Simulation summary

* F1 In2 in P-3m1: SevenNet-0 (machine-learned potential) ΔH_f -0.96 eV/atom
* 15R-ZnS in R3m, -3% biaxial strain in the (0001) plane, other dimensions held: LDA directionally averaged hole effective mass (harmonic mean) 0.387 m₀; vs experiment: unstrained ZnS (phase not stated): hole mass 0.59 m_e
* Mo1 N1 P3 W1 in Cm: BLYP ΔH_f -0.19 eV/atom
* MoW3S2Se6, sheet, +2% biaxial strain in its plane: WC calculated E_g 1.44 eV
* C3 Ge1 Si4 in P-43m: SevenNet-l3i5 (machine-learned potential) average volume per atom 12.9 Å³ per atom
* W2MoO9 in Cmmm, +1.12% shear strain between [010] and [100]: PET-OMAD-S (machine-learned potential) strain-induced change in total energy 0.819 meV per atom, shear stress τ 1.544 GPa
* tetragonal AgInS2, under biaxial strain of -3% in the (110) plane: PBEsol strain-induced change in total energy 11.56 meV per atom, avg. in-plane stress (+ = tension) -2.555 GPa
* Al1 Mn1 Pb1 in P4/nmm, in the MnAlGe lattice: PBEsol total magnetic moment per atom 0.52 μB/atom
* Cd1 Ge1 Hf1 O6 Zn1 in R3, under biaxial strain of +1.5% in the (0001) plane: PBE calculated E_g 2.20 eV
* Ti8C5 in R-3m, at 16 GPa: PET-OMat-S (machine-learned potential) average volume per atom 11.5 Å³ per atom
* ZnTlScO4 in R3m: r2SCAN ΔH_f -2.06 eV/atom
* F4 Na1 Sc1 in R-3m: PBEsol (remark: doubtful) directionally averaged hole effective mass (harmonic mean) 2.658 m₀
* Co3 Mo1 in Pm-3m, in the NbCo3 lattice: PBEsol calculated E_g 0.00 eV
* ordered Ge0.5Si0.5O2 in P-3m1: SevenNet-0 (machine-learned potential) average volume per atom 19.1 Å³ per atom
* Hg1 Se2 Sn1 in R-3m: PBE average DOS within approximately ±0.2 eV of the Fermi level 0.418 states/eV per atom, ⟨v_F⟩ 6.531 10⁵ m/s
* rock-salt MgS in Fm-3m: r2SCAN bulk modulus B_0 85 GPa; vs experiment: bulk modulus 78.9 GPa
* Nb3Ti2Si3 in P63/mcm: r2SCAN average volume per atom 15.6 Å³ per atom
* Cs2 F6 Ge1 in Fm-3m: PBEsol (remark: without LO-TO splitting) highest Γ-point phonon frequency 573 cm-1; vs experiment: highest zone-centre phonon 614 cm⁻¹ (powder, Raman)
* Fe1 Ir3 Sn4 in R3, under biaxial strain of +2.4% in the (0001) plane: BLYP (remark: not the ground state; doubtful: it includes the strain energy of another functional's geometry) strain-induced change in total energy -15.29 meV per atom
* Y3NbO7 in Cmmm: SevenNet-0 (machine-learned potential) average volume per atom 13.9 Å³ per atom
* La1 O6 V2 Y1 in P-3m1, AFM, alternating (0001) planes: PBE max. atomic spin moment m_s 1.644 μ_B
* Cu1 Li1 S1 in F-43m, pressurized to 8 GPa: GW (G₀W₀@PBE) calculated E_g 1.84 eV; vs experiment: Cu1 Li1 S1 (phase not stated): optical gap 2.5 eV (assuming forbidden direct transition, sputtered film, optical transmission and reflection)
* LaScAl2O6 in R3: GW (G₀W₀@PBE) calculated E_g 7.08 eV
* O4 Ti1 W1 in Cmmm, +2.4% [010] uniaxial strain: PBE average DOS within approximately ±0.2 eV of the Fermi level 0.589 states/eV per atom, strain-induced change in total energy 7.084 meV per atom, axial stress under uniaxial loading (tensile positive) 8.271 GPa